We ran r2SCAN on TaWSi(11-21) in P-62m and found that its adsorption energy of intact CH4 (r²SCAN) is -0.42 eV.
We ran HSE06 on ordered In0.5Ga0.5S in C2/c and found that its calculated energy band gap is 2.11 eV.
When beryllium carbonate (BeCO3) in P4122 is calculated with r²SCAN+rVV10, the calculated energy band gap is 6.80 eV.
We ran r²SCAN+rVV10 on the (331) surface of Ti2VW in Fm-3m and found that its work function Φ is 4.10 eV.
When CaBAsO5 in P31 is calculated with a fit to the RPA's screening (on r²SCAN's bands), the inverse screening length is 1.44 Å⁻¹.
When GdAgHg7Cd3Te4Se8 in P1 is calculated with HSEsol, the total magnetic moment per atom is 0.29 μ_B/atom.
When HfZnGa2 in P42/mmc is calculated with r2SCAN, the bulk elastic modulus is 116 GPa.
When Ni6IrZn3Ga2(211) in Pmmm (NM calculation) is calculated with r2SCAN, the E_surf is 1.85 J/m².
We ran r2SCAN on V3B4S in P-6m2 and found that its total magnetic moment per atom is 0.00 μ_B/atom.
When calcium orthostannate (Ca2SnO4) in Pbam is calculated with r2SCAN, the bulk elastic modulus is 132 GPa. Measurements on it find a bulk modulus of 125 GPa (orthorhombic Pb2PtO4-type, 300 K, high-pressure synchrotron powder XRD).
When KMgBi in P63/mmc is calculated with r2SCAN, the calculated energy band gap is 0.67 eV. Experimentally, KMgBi (P4/nmm) has a band gap of 0.02 eV (single crystal, 5.2 K, scanning tunnelling spectroscopy).
When orthorhombic lanthanum gallate in Pnma is calculated with r2SCAN, the G-modulus is 89 GPa and the modulus of elasticity is 229 GPa.
When Fe3GaB in C2/m is calculated with r2SCAN, the total magnetic moment per atom is 0.00 μ_B/atom.
We ran r2SCAN on NaLaY6Zr2N10 in P-6m2 and found that its bulk elastic modulus is 148 GPa.
We ran r2SCAN on Li2ZnF4(110) in P4122 and found that its IP is 7.60 eV.
When a substitutional As impurity at the Se site (As_Se) in Se2S7 in P31 is calculated with r²SCAN+rVV10, against HSE06's band edges, the position of the defect's donor level below E_CBM is 2.65 eV, the acceptor level position above Ev is 1.84 eV, the deepest defect transition level, from the nearer of the VBM and CBM is 1.10 eV, the acceptor PL peak energy is 1.62 eV and the classical capture barrier height in the configuration coordinate diagram is 2.90 eV.